DFT results

Al2Ga4As3I3 [Cm] by rVV10 -> mean Ga NN distance 2.545 Å, mean Al NN distance 2.507 Å
VPtNi [Imm2], (110) surface, 4.3 Å film by PBE -> calculated energy gap 0.0 eV
MoNi, film, in (001) orientation,, about 11 Å thick ({001} on the underlying tetragonal axes) by r2SCAN -> vacuum work function 4.2 eV
monoclinic Sc2InAlN4 [No. 12] by PBE -> harmonic mean of the directional hole effective masses 0.661 m_0, Voigt–Reuss–Hill shear modulus 119.5 GPa, E_VRH 298.4 GPa
tetragonal Fe3PtPd2 [No. 123] by PET-OMat-S (machine-learned potential) -> formation energy per atom -0.1 eV per atom
α-Ta2C [P-3m1] by SevenNet-0 (machine-learned potential) -> formation energy per atom -0.6 eV per atom [experimental value: formation enthalpy = -51 kcal/mol (298 K)]
GaAlO3 [Cm], neutral O vacancy (next to 3 Al), 30-atom cell, from the pure elements by SevenNet-l3i5 (machine-learned potential) -> energy of formation 7.0 eV
InGaSb2 [P3m1], Pb substituting for Ga (site 1 of 3), 16.7% Pb by PBE+D3(BJ) (remark: doubtful) -> total spin magnetic moment of the cell 0.244 Bohr magnetons, maximum site-projected spin moment 0.105 Bohr magnetons
cubic PtCu3 [No. 221], (111)-oriented surface, 10.8 Å film by WC (remark: doubtful) -> average DOS within approximately ±0.2 eV of the Fermi level 0.407 states/eV per atom
tetragonal RuNiAl3 [No. 107], (110)-oriented surface, 4.4 Å film by PBE -> vacuum work function 4.6 eV
orthorhombic Sc2AlN3 [No. 71], (001)-oriented surface, 9.2 Å film by vdW-DF2 -> electron affinity 2.4 eV
monoclinic HfTiS4 [No. 7] by PET-OMAD-S (machine-learned potential) (remark: without LO-TO splitting) -> highest phonon wavenumber at q = 0 (without LO–TO splitting) 398 cm⁻¹
rhombohedral Zr3C2 [No. 167], Zr-site Hf (Hf_Zr), 16.7% Hf by PBEsol -> average DOS within approximately ±0.4 eV of the Fermi level 0.586 states/eV per atom
monoclinic K4Sn3Si9P12 [No. 6] by PBE -> harmonic mean of the directional hole effective masses 3.354 m_0, mixing enthalpy with respect to Pnma KSn3P3 and Pnma KSi3P3 28.46 meV/atom
monoclinic HfO2 [P21/c] by PBE -> calculated max. energy gap near EF 3.960 eV, calculated occupied-unoccupied gap 3.960 eV [experimental value: band gap = 5.8 eV (monoclinic)]
monoclinic Mo2S3Se [No. 12], nanosheet, 2 layers by LDA (VWN) -> calculated energy gap 1.2 eV [experimental value: Mo2S3Se (alloy, P63/mmc): optical gap = 1.79 eV (1 layer, photoluminescence)]